Calculated properties

According to DFT-PBEsol, Y3ScCu4 [Im-3m] (ε_biax = +1% in the (111) plane, all other strains zero) has a theoretical E_gap of 0.00 eV.
At the DFT-PBE level, B2 NiAl [Pm-3m] shows an electronic density of states near the Fermi level (within about 0.2 eV) of 0.415 states/eV per atom and a mean magnitude of the group velocity on the Fermi surface of 7.325 10⁵ m/s.
According to PBE+U, Ag5FeSi2O8 [C2] has a unit-cell parameter a of 7.674 Å, a cell parameter along the b axis of 8.436 Å, a c-axis lattice parameter of 7.072 Å and a lattice parameter β (conventional cell) of 92.80 deg.
When La2Ti2O7 (P21) is measured, the optical gap is 4.0 eV. At the hybrid DFT (HSE06) level, lanthanum dititanate pyrochlore shows a theoretical E_gap of 4.36 eV.
According to DFT-PBEsol, Sr2HfTiO6 [P4/m] (ε = -1.5% along [001], all other strain components zero) has a mean distance to the closest neighbouring atom of 2.092 Å, a shortest Sr–neighbor distance in the first coordination shell of 2.599 Å and a maximum first-shell bond length around strontium of 3.042 Å.
At the DFT-PBE level, Cs2InAlH6 [Fm-3m] shows a volume per atom of 17.6 A^3/atom.
At the DFT-PBEsol level, ScNbSi2 [Pmn21] ((010) biaxial strain, ε = +1.2%) shows an energy relative to the unstrained structure of 3.852 meV per atom and a mean in-plane stress σ_∥ (positive = tensile) of 3.293 GPa.
At the DFT-PBE level, Ga2AlPAs2 [Pm] ((001) biaxial strain, ε = -1%) shows an effective mass of electrons of 0.17 m₀.
At the DFT-PBE level, Sc3In2N5 [C2/m] shows a wavenumber of the lowest-lying optical phonon at the Brillouin zone centre (negative if imaginary) of 140.0 cm-1 and an average ε_∞ of 9.679.
According to DFT-PBE, tetragonal SrHfO3 [I4/mcm] (+1.5% biaxial strain in the (001) plane) has a strain perpendicular to the (001) plane of -0.711 %.
At the SevenNet-0 (machine-learned potential) level, HfSiN2O [Cm] (remark: without LO-TO splitting) shows a maximum zone-center phonon frequency (no LO-TO splitting) of 960 cm-1.
At the RPBE+D3 level, In7AlAs8 [Pmm2] (+1.5% biaxial strain in the (001) plane) shows a theoretical E_gap of 0.00 eV.
In experiments on Sc3CoC4 (Immm), the volume is 11.11 Å³/atom (293 K, diffraction). According to DFT (r2SCAN), Sc3CoC4 [Immm] has a volume per atom of 11.1 A^3/atom.
At the DFT (LDA) level, Pb5Ge7 [P3] shows a volume per atom of 27.7 A^3/atom.
According to CHGNet 0.3.0 (machine-learned potential), Sr2ZrTiO6 [P4/mmm] (at 5 GPa) (remark: without LO-TO splitting) has a maximum zone-center phonon frequency (no LO-TO splitting) of 848 cm-1.
According to DFT-PBEsol, a sheet of W2Se3Te (+3% uniaxial strain in its plane, at right angles to a shortest lattice vector) has an energy relative to the unstrained structure of 9.463 meV per atom and a uniaxial stress (tension positive) of 3.178 N/m.
According to DFT-PBEsol, Ba3MgNb2O9 [P-3m1] (-2.4% uniaxial strain along [0001]) has a harmonic mean of the directional hole effective masses of 1.277 m₀, an energy relative to the unstrained structure of 6.249 meV per atom and a uniaxial stress (+ tensile, − compressive) of -6.090 GPa.
According to PBE+D3(BJ), MgSiN2 (magnesium silicon nitride) [P3m1] has a volume per atom of 11.0 A^3/atom.
According to GW (G₀W₀@PBE), ZrPtS4 [P2/m] ((100) biaxial strain, ε = -1.5%) (remark: doubtful: the step to a band edge, which was taken from another method's bands, may not hold here) has a theoretical minimum direct energy gap of 1.283 eV.
According to PBE+U, Ni2InAlO5 [P63/mmc] has a unit-cell parameter a of 3.298 Å and a c-axis lattice parameter of 21.95 Å.
At the LAK level, CuW3 [Fm-3m] shows a DOS at the Fermi level of 1.051 states/eV per atom.
According to DFT-PBEsol, Y3Cu2 [P63/m] (+3% biaxial strain in the (11-20) plane, other dimensions held) has an electronic density of states near the Fermi level (within about 0.2 eV) of 1.159 states/eV per atom, an energy relative to the unstrained structure of 15.75 meV per atom and a mean in-plane stress σ_∥ (positive = tensile) of 3.567 GPa.
At the DFT-PBEsol level, a 2D form of TeMoO6 (keeping the WMoO6 lattice) shows a mean distance to the closest neighbouring atom of 1.821 Å, a separation of the outermost nuclei along the surface normal of 6.423 Å and a mean bond length between the Te site and its 5 nearest neighbours of 1.933 Å.
At the PET-OMat-S (machine-learned potential) level, Fe2CoMnB4 [Pm] shows a ΔH_f of -0.39 eV/atom.
In the lab, LaNbO4 (monoclinic, C2/c) at ambient pressure shows a density of 5.906 g/cm³ (powder, X-ray density, XRD unit cell). At the DFT-PBE level, LaNbO4 (lanthanum niobate) [I41/a] (at 9 GPa) shows a unit-cell parameter a of 5.331 Å, a c-axis lattice parameter of 11.33 Å, a crystallographic density D_x of 6.103 g/cm³, a mean distance to the closest neighbouring atom of 1.965 Å, a shortest La–neighbor distance in the first coordination shell of 2.455 Å and a maximum first-shell bond length around lanthanum of 2.461 Å.
At the DFT-PBEsol level, ZrTiSi2 [Cmmm] shows a ΔH_f of -0.60 eV/atom.
At the PET-OMAD-S+D3(BJ) (machine-learned potential) level, KNaPt4Se3S3 [Cm] ((001) biaxial strain, ε = -0.8%) shows an energy relative to the unstrained structure of 0.762 meV per atom and a mean in-plane stress σ_∥ (positive = tensile) of -0.739 GPa.
At the DFT-PBEsol level, LiLaMo2O8 [I-4] (at 8 GPa) (remark: doubtful) shows a harmonic mean of the directional hole effective masses of 1.862 m₀.
According to SCAN, VSbO5 [Amm2] (remark: doubtful) has an effective mass of electrons of 0.43 m₀.
At the MACE-MPA-0 (machine-learned potential) level, NaTaS3 [Cc] (at 2 GPa) shows a ΔH relative to R3m of -69.05 meV per atom.
At the DFT-PBE level, PbZrO3 (PZO) [Amm2] ((001) biaxial strain, ε = +1%) shows a theoretical E_gap of 2.68 eV.
According to PET-OMAD-S (machine-learned potential), VWN2 [P-6m2] has a ΔH_f of -0.88 eV/atom.